Calculations on monoclinic La₄Y₂O₉ (space group C2/m, No. 12) with HSE06@PBE yield a computed minimum direct band gap of 5.776 eV. Calculations on rhombohedral TiTaW₂Mo₄ (space group R3̄m, No. 166) (under biaxial strain of -0.5% in the (0001) plane) with DFT (PBEsol) yield a volume per atom of 15.6 Å3/atom. Calculations on cubic Ba₂AgSb (space group Fm3̄m, No. 225) (under biaxial strain of +3% in the (001) plane) with SevenNet-l3i5 (machine-learned potential) (remark: without LO-TO splitting) yield a maximum zone-center phonon frequency (no LO-TO splitting) of 73 cm^-1. Calculations on orthorhombic GeZrO₄ (space group Cmmm, No. 65) (+1% [010] uniaxial strain) with PET-MAD-S 1.6 (machine-learned potential) yield a strain energy of 1.620 meV/atom and a uniaxial stress (tension positive) of 4.551 GPa. With DFT-LDA, we obtain for C14 ZrMn2 (space group P63/mmc) (spins ferromagnetic) a density of states within about 0.4 eV of the Fermi energy of 1.374 states/eV per atom and a maximum spin magnetic moment on a single atom of 0.001 μ_B. Calculations on MgCdZn4O6 (space group P3m1) with DFT (PBEsol) yield a conduction-band effective mass of 0.14 m0. With DFT (PBE), we obtain for tetragonal WMoO₆ (space group P4mm, No. 99) (+0.8% [100] uniaxial strain) a strain energy of 0.580 meV/atom and a uniaxial stress (tension positive) of 1.619 GPa. With PET-OMat-S (machine-learned potential), we obtain for WP2 (space group C2/m) (-2% biaxial strain in the (100) plane) a volume per atom of 14.5 Å3/atom. Measurements on unstrained WP2 (C2/m) find a volume of 14.60 Å³/atom (diffraction).